Compound; Symmetry; Case; Theory; Remark; Result; experiment
orthorhombic ZnAl2SiN4; Pmc21, orthorhombic; -; r²SCAN; -; formation energy per atom -1.30 eV per atom; -
orthorhombic LaRu2RhB2; Cccm, orthorhombic; -; r²SCAN; -; computed band gap 0.00 eV; -
rhombohedral Ca3NdO4; R-3m, rhombohedral; -; r²SCAN, for the best-conducting or the mean polarisation; -; "photon energy at which the interband ε2 reaches 1 for the best-conducting or the mean polarization 2.02 eV; lowest plasmon excitation energy (polarization-averaged or polarized along the best-conducting direction) 1.96 eV"; -
rhombohedral LaBi2Te4I(0001) slab; R3m, rhombohedral; another cut; r²SCAN+rVV10; -; surface energy γ 0.15 J m-2; -
tetragonal BaSr3OTe3(111) slab; P4/nmm, tetragonal; -; r²SCAN; perhaps lowered by a distortion; surface energy γ 0.37 J m-2; -
orthorhombic CuPtGe2O7; Cmmm, orthorhombic; -; r²SCAN+U; -; V/N 10.1 Å3/atom; -
monoclinic Ba3Si4P6; P21/m, monoclinic; -; r²SCAN; -; V/N 24.4 Å3/atom; volume = 23.99 Å³/atom (diffraction)
ZrGe2O6; P-31m; -; r²SCAN; -; "shear modulus of elasticity 126 GPa; tensile modulus 321 GPa"; -
tetragonal Be2GeCN4; I-4, tetragonal; -; r²SCAN; -; "shear modulus of elasticity 205 GPa; tensile modulus 486 GPa"; -
hexagonal tin telluride; P63mc, hexagonal; -; r²SCAN+rVV10; without spin-orbit coupling; computed band gap 0.00 eV; SnTe (Fm-3m): band gap = 0.2 eV
monoclinic cadmium diarsenide; P21/c, monoclinic; -; HSE06; -; computed band gap 0.64 eV; CdAs2 (I4122): band gap = 1.0 eV (298 K)
tetragonal Lu2CN; P4/mmm, tetragonal; -; r²SCAN; -; net magnetic moment μ 0.00 Bohr magnetons per atom; -
Ba3Ta4O12; Im-3m; -; r²SCAN; -; "shear modulus of elasticity 121 GPa; tensile modulus 302 GPa"; -
rhombohedral HgZnS2; R3m, rhombohedral; bands: hse06, direction: fastest, kelvin: 300, field: 100, length: 50; ensemble Monte Carlo (on r²SCAN's valleys corrected by HSE06); -; "electron v_avg from x = 0 to 50 nm under an applied field of 100 kV/cm 3.03 10⁷ cm/s; electron mobility parallel to the electric field (Monte Carlo) 640 cm²/(V s)"; -
hexagonal Pb2Be4O7; P63mc, hexagonal; -; r²SCAN; -; "shear modulus of elasticity 90 GPa; tensile modulus 231 GPa"; -
PtHg2; P4/mmm; (100) surface, another cut; PBEsol; -; surface energy γ 0.74 J m-2; -